Computed values

Crystal	Space group	Case	Functional	Remark	Result	experiment
Ba2Nb2O7	C2/m	-1.5% uniaxial strain along [010]	DFT (PBEsol)	-	static permittivity 8.5	-
orthorhombic GaAl2As3	Cmc21	-	r2SCAN meta-GGA	-	energy of formation -0.57 eV/atom	-
tetragonal AuCu2In	P4/mmm	-	HSE06 hybrid DFT	doubtful: it includes the strain energy of another functional's geometry	energy of formation -0.12 eV/atom	-
cubic Li2ZnSi	F-43m	-	PET-OMat-S (machine-learned potential)	-	lowest optical phonon at the zone centre (negative if imaginary) 210.9 cm⁻¹; mean lattice thermal conductivity at 300 K 3.274 W/(m K); mean lattice thermal conductivity at 300 K with a single isotope of each element 3.322 W/(m K)	-
Hf2BiN	P63/mmc	-	optB88-vdW	-	volume 18.0 Å³/atom	-
triclinic CdScAlSe3Te	P1	-	evGW0@r²SCAN	-	calculated band gap 3.08 eV	-
orthorhombic barium zinc oxide	Cmcm	at p = 15 GPa	r2SCAN meta-GGA	-	volume 13.8 Å³/atom	BaZnO2 (P3121) at ambient pressure: volume 16.84 Å³/atom (diffraction)
monoclinic CuAgGa2Br8	C2	at p = 6 GPa	r²SCAN+D3(BJ)	-	volume 24.1 Å³/atom	-